Computed values

Calculations on IrRh (110) (space group Pmmn, orthorhombic) (11.0 Å film) with r2SCAN yield a work function of 5.37 eV.
When undoped Sr3SiO (Pnma) is measured, the band gap is 0.84 eV (powder, diffuse reflectance). Calculations on a P-for-O substitution (P_O) in Sr₃SiO (space group Pnma, orthorhombic) (12.5% P) with r2SCAN yield a theoretical widest gap near the Fermi level of 0.749 eV and a theoretical gap between filled and empty levels of 0.000 eV.